| Crystal | Space group | Case | Theory | Remark | Result | experimental value |
|---|---|---|---|---|---|---|
| BiNi2Pb | Amm2 | - | GGA-PBE | - | energy of formation 0.09 eV per atom | - |
| ordered GaAs0.75P0.25 | Cm | (001) biaxial strain, ε = -1% | PET-MAD-S 1.6 (machine-learned potential) | - | energy relative to the unstrained cell 1.947 meV/atom; mean in-plane stress, positive in tension -1.394 GPa | - |
| N4SiZr2 | Pm | - | GGA-PBEsol | doubtful | mean electron mass 0.75 electron masses | - |
| Hf2MoRu3Si3 | Amm2 | - | r²SCAN | - | volume 15.0 Å³ per atom | - |
| AsBrZr | - | isolated sheet, in-plane uniaxial ε = +2.4%, ⊥ shortest lattice translation | LDA | doubtful | ionization potential 5.32 eV | - |
| CdZnIn4O8 | F-43m | - | GGA-PBEsol | - | calculated band gap 1.11 eV | - |
| GaO7VZn4 | C2/c | - | PBE+U | - | volume 11.8 Å³ per atom | - |
| CuBS2 | I-42d | - | GLLB-SC | - | calculated smallest direct gap 3.059 eV | optical gap 3.61 eV (at an unstated temperature, by diffuse reflectance, on a powder) |
| Bi2FeO6Sc | Cm | - | RPBE | - | net moment 0.50 μB per atom | - |
| PbBi6Te10 | R-3m | -2.25% biaxial strain in the (0001) plane | optB88-vdW | - | calculated smallest direct gap 0.304 eV | - |
| Cl3PY2 | P4/mmm | +3% uniaxial strain parallel to [110] | PET-MAD-S 1.6 (machine-learned potential) | - | energy relative to the unstrained cell 6.646 meV/atom; uniaxial stress, positive in tension 2.608 GPa | - |
| CsCl-type GaRu | - | - | r²SCAN | - | density 10.50 g/cm³; mean distance to the nearest neighbour 2.598 Å; lattice constant a 3.000 Å; mean distance from the Ru site to its 8 nearest neighbours 2.598 Å | a = 3.01 Å (diffraction) |